First-principles data

Calculations on GeSi7 [R3m, no. 160] (under uniaxial strain of +3% in the [0001] direction) with PET-OMat-S (machine-learned potential) yield a volume of 21 Å³/atom.
Calculations on L12 Pb3La [Pm-3m, no. 221] (under biaxial strain of +2% in the (001) plane) with DFT-r2SCAN yield a volume of 31 Å³/atom. When unstrained Pb3La (Pm-3m) is measured, the volume is 30.16 Å³/atom (diffraction).
Calculations on MgCaB8 [Pmn21, no. 31] with PET-OMat-S (machine-learned potential) yield a volume of 9 Å³/atom.
With PBE+D3(BJ), we obtain for MoWS2Te2 [P3m1, no. 156] (under biaxial strain of -3% in the (0001) plane) a volume of 19 Å³/atom.
With bond-order (force field), we obtain for Cd2SeTe [Pmc21, no. 26] a volume of 31 Å³/atom.
With MACE-MPA-0+D3(BJ) (machine-learned potential), we obtain for SnGe3Si2N8 [Pm] (+0.5% biaxial strain in the (010) plane) a volume of 12 Å³/atom.
Calculations on rock-salt CdTe [Fm-3m] with DFT-PBEsol yield a volume of 27 Å³/atom. In the lab, CdTe (F-43m) shows a volume of 34.01 Å³/atom (diffraction).
With rVV10, we obtain for ScB3N4 [Imm2, no. 44] a volume of 10 Å³/atom.
With DFT-r2SCAN, we obtain for AlWTi [P-6m2, no. 187] a volume of 16 Å³/atom.
With BLYP, we obtain for CdZnS2 [P-4m2] a volume of 25 Å³/atom.
With rev-vdW-DF2, we obtain for TiCl4 [P2/c] (-1.6% biaxial strain in the (001) plane) a volume of 24 Å³/atom. When unstrained TiCl4 (P21/c) is measured, the volume is 29.62 Å³/atom (150 K, diffraction).
Calculations on Li4PCl [R-3m] (+2% biaxial strain in the (0001) plane) with MACE-MPA-0 (machine-learned potential) yield a volume of 20 Å³/atom.
Calculations on SnZnN2 [P-6m2, no. 187] with PBEsol+D3(BJ) yield a volume of 14 Å³/atom.
With DFT-PBEsol, we obtain for β-quartz SiO2 (under biaxial strain of +1.5% in the (10-10) plane) a volume of 14 Å³/atom. Experiment gives unstrained SiO2 (P6222) a volume of 13.23 Å³/atom (diffraction).
With DFT-PBEsol, we obtain for Ga2Sc3N5 [C2/m, no. 12] a volume of 11 Å³/atom.
Calculations on PtCoW2 [Pmm2, no. 25] with PET-OMat-S (machine-learned potential) yield a volume of 14 Å³/atom.
Calculations on Cr2Pb3O7 [Cmc21, no. 36] with PBE+U yield a volume of 14 Å³/atom.
With MACE-MPA-0 (machine-learned potential), we obtain for NiTiSi4 [R-3m, no. 166] a volume of 15 Å³/atom.
With DFT-PBE, we obtain for Ga2RuSc [Fm-3m, no. 225] a volume of 16 Å³/atom.
With PET-MAD-S 1.6 (machine-learned potential), we obtain for SnMgLi2Ge2 [R3m, no. 160] (under biaxial strain of +0.8% in the (0001) plane) a volume of 21 Å³/atom.
Calculations on AgBr [F-43m] with GFN1-xTB (tight binding) yield a volume of 32 Å³/atom. Experiment gives AgBr (Fm-3m) a volume of 24.07 Å³/atom (diffraction).
Calculations on Li3CaGaTe4 [P-43m] with DFT-r2SCAN yield a volume of 30 Å³/atom.
Calculations on NbWMoS6 [Cm] (-3% biaxial strain in the (010) plane) with r2SCAN+D3(BJ) yield a volume of 17 Å³/atom.
Calculations on ZnCu6Ge [P-6m2, no. 187] with DFT-PBEsol yield a volume of 12 Å³/atom.
With PBE+D4, we obtain for AgCuCl2 [P-4m2, no. 115] (at 3 GPa) a volume of 21 Å³/atom.
With MACE-MPA-0 (machine-learned potential), we obtain for Al4FeHgSe8 [F-43m, no. 216] a volume of 23 Å³/atom.
Calculations on NbLaO4 [Cmmm, no. 65] with MACE-MPA-0 (machine-learned potential) yield a volume of 15 Å³/atom. When NbLaO4 (C2/c) is measured, the volume is 13.95 Å³/atom (diffraction).
With PET-OMAD-S (machine-learned potential), we obtain for ilmenite-type ZnGeO3 [R-3, no. 148] a volume of 10 Å³/atom.
With DFT-PBEsol, we obtain for TiWN2 [P-3m1, no. 164] a volume of 10 Å³/atom.
With DFT-PBEsol, we obtain for LiAg7O4 [C2/m] (+3% biaxial strain in the (100) plane) a volume of 17 Å³/atom.
Calculations on Ti4CoBi2 [I4/mcm] with DFT-PBE yield a volume of 20 Å³/atom.
With DFT-PBEsol, we obtain for RuMo2Si6 [P-3m1] a volume of 15 Å³/atom.